Computed values

Compound, Space group, Case, Method, Remark, Result, lab value
rhombohedral ZnPbSTe, "R3m, No. 160", -, DFT (LDA), doubtful: it includes the strain energy of another functional's geometry, formation energy from the elements -0.3 eV atom⁻¹, -
monoclinic NaLiIr₂O₄, "P2/m, No. 10", under biaxial strain of +1.2% in the (010) plane, DFT (PBE), -, conduction-band effective mass 1.14 mₑ, -
orthorhombic LaThW₂B₈, "Amm2, No. 38", under biaxial strain of +0.75% in the (001) plane, r²SCAN+D3(BJ)-ATM+SOC, -, calculated electronic band gap 0.0 eV, -
CSi3O8, C2, -, SevenNet-l3i5+D3(BJ) (machine-learned potential), -, bulk elastic modulus 33 GPa, -
tetragonal SnSi₄Ge₅, "I4̄, No. 82", +0.5% uniaxial strain parallel to [001], GFN1-xTB (tight binding), -, calculated Eg (direct) 0.861 eV, -
HfSnS4, Cmmm, at 1 GPa, DFT (PBE), -, a-axis length 8.518 Å; unit cell dimension b 8.657 Å; lattice parameter c 3.753 Å; ρ_calc 5.105 g/cm^3; mean NN distance 2.516 Å, -
monoclinic Bi₄Sb₂Te₉, "C2/m, No. 12", -3% uniaxial strain parallel to [010], r²SCAN+D4, -, calculated electronic band gap 0.2 eV, -
hexagonal WSeS (tungsten sulfoselenide), "P6̄m2, No. 187", -, DFT (PBE), -, calculated Eg (direct) 1.540 eV, "WSeS (alloy, P63/mmc): optical gap 1.77 eV (1 layer, micro-photoluminescence peak)"
monoclinic BaNi₂As₂, "C2/m, No. 12", under biaxial strain of -1.6% in the (001) plane, DFT (PBEsol), -, mean atomic volume 19 A^3/atom, -
trigonal Mo₂S₂SeTe, "P3m1, No. 156", +1% uniaxial strain parallel to [112̄0], hybrid DFT (HSE06), -, calculated electronic band gap 0.7 eV, -
cubic Pb₂TiBiO₆, "Fm3̄m, No. 225", -, DFT (PBEsol), -, ρ_calc 9.133 g/cm^3; mean NN distance 2.160 Å; a-axis length 8.233 Å; mean distance d_avg of the 12 nearest atoms from the Pb site 2.913 Å, -
tetragonal PtNiGa₂, "P4/mmm, No. 123", -, AM05, -, lowest optical phonon frequency at Γ (imaginary shown as negative) 74.28 cm⁻¹, -
Ru2CoNiSi8, P2/m, -, PET-OMat-S (machine-learned potential), -, lowest optical phonon frequency at Γ (imaginary shown as negative) -114.6 cm⁻¹, -
trigonal HfSi₃C₄, "P3m1, No. 156", -, DFT (LDA), doubtful, hole conductivity effective mass (directional harmonic mean) 0.697 mₑ, -
monoclinic Mn₂IrPd, "C2/m, No. 12", -, MACE-MPA-0 (machine-learned potential), -, formation energy from the elements 0.0 eV atom⁻¹, -
MnP-type iron arsenide, "Pnma, No. 62", under biaxial strain of +3% in the (001) plane, SCAN, -, largest on-site spin moment 1.802 Bohr magnetons, "unstrained FeAs (orthorhombic MnP-type, Pnma): ordered moment 0.5 μB (powder, for Fe, 12 K, neutron diffraction)"
tetragonal Ti₄Co₅Pt, "P4/mmm, No. 123", under biaxial strain of +2% in the (001) plane, SevenNet-l3i5 (machine-learned potential), -, mean atomic volume 13 A^3/atom, -
tetragonal LaTi₂TaO₈, "I4̄m2, No. 119", -, DFT (PBE), -, Debye temperature derived from elastic moduli 431.9 K, -
orthorhombic MnFeNi₂, "Pmmm, No. 47", -, SevenNet-l3i5 (machine-learned potential), -, bulk elastic modulus 141 GPa, -
trigonal InGaSSe, "P3̄m1, No. 164", -, PBE+D3(BJ), -, formation energy from the elements -0.5 eV atom⁻¹, -
monoclinic LuTaO₄ (lutetium tantalate), "P2/c, No. 13", -1.5% uniaxial strain parallel to [100], DFT (PBE), -, mean lateral strain ε_lat 0.713 %, -
pyrochlore cadmium osmate, -, -2% uniaxial strain parallel to [111], PET-OMAD-S (machine-learned potential), -, mean atomic volume 12 A^3/atom, -
rhombohedral PbNi₃SnS₂, "R3̄m, No. 166", under biaxial strain of -1.2% in the (0001) plane, RPBE, -, electronic DOS in a window of about ±0.2 eV centered on the Fermi energy 0.512 states/eV per atom; strain-induced change in total energy 1.331 meV per atom; mean in-plane stress σ∥ (positive = tensile) -0.983 GPa, -
orthorhombic WGeSi, "Ibam, No. 72", +1.2% uniaxial strain parallel to [010], DFT (PBE), -, calculated electronic band gap 0.0 eV, -
rhombohedral TlGaP₂, "R3m, No. 160", -, DFT (PBEsol), -, formation energy from the elements 0.0 eV atom⁻¹, -
monoclinic GaAl₇As₄Sb₄, "Cm, No. 8", "(100) plane strained biaxially by +3%, remaining dimensions unchanged", DFT (PBEsol), doubtful: the gap is so narrow that the bands may be inverted, conduction-band effective mass 0.08 mₑ, -
alpha-lithium aluminate, -, -, rigid-ion Morse (force field), -, mean atomic volume 8 A^3/atom, "LiAlO2 (P41212): volume 10.43 Å³/atom (345 K, diffraction)"
orthorhombic TaNbN₂, "Pmma, No. 51", -, r²SCAN+SOC, -, electronic DOS in a window of about ±0.2 eV centered on the Fermi energy 0.161 states/eV per atom, -
cubic Ba₂MgIrO₆, "Fm3̄m, No. 225", -, MACE-MPA-0 (machine-learned potential), not the ground state, mean atomic volume 14 A^3/atom, -
tetragonal In₂PAs, "I4̄2d, No. 122", under biaxial strain of +0.8% in the (100) plane, GFN1-xTB (tight binding), -, mean atomic volume 27 A^3/atom, -
monoclinic CrTi₂ZrN₄, "P2/m, No. 10", -, PET-OMat-S (machine-learned potential), -, lowest optical phonon frequency at Γ (imaginary shown as negative) 70.28 cm⁻¹, -
tetragonal Ba₂FeNiO₆, "P4/mmm, No. 123", -, PET-OMat-S (machine-learned potential), -, C44 65.09 GPa, -